orthorhombic Mg3In2AlP3Se2S in Pmn21 by r²SCAN → theoretical density 3.46 g cm⁻³, energy above the lowest-energy combination of other phases 66 meV/atom, E_coh 3.60 eV atom⁻¹
Hf2ZnN in Cmcm, (130) surface by r²SCAN → E_surf 1.97 J/m^2
hexagonal CuSc2GaO5 in P-6m2 by HSE06 → calculated direct band gap 4.09 eV, calculated energy gap including spin-orbit interaction 3.23 eV
hexagonal La3Sb2Te3 in P63/mcm by PBEsol → net spin moment 0.00 μB per atom
tetragonal GaB4As5 in I-4 by r²SCAN → volume per atom 15.2 Å³ per atom
LaTa3W3MoS14 in P-6, no spin by r2SCAN+rVV10 → calculated bandgap 0.99 eV
trigonal SiC in P3m1 by r²SCAN → bulk modulus B 219 GPa; vs experimental value: SiC (zinc blende (3C, beta), F-43m): bulk modulus = 225 GPa (quoted earlier experiment)
cubic YAlO3 in Ia-3, site: Y1 by r2SCAN+U ΔSCF, scaled to measurement → estimated position of the lowest-energy 4f–5d absorption of trivalent cerium 2.76 eV
trigonal Pd3SiTe5 in P31m, (0001) surface plane by RPBE → E_ads(H) from RPBE -0.20 eV
orthorhombic MgMnGa2N4 in Pmn21, (010) surface plane by r²SCAN → work function 3.97 eV
orthorhombic LaAsTe in Pnma, (111) surface plane by r2SCAN+rVV10 → E_surf 0.81 J/m^2
orthorhombic K2V2Mo2SiO12 in P212121 by r2SCAN+rVV10 → net spin moment 0.00 μB per atom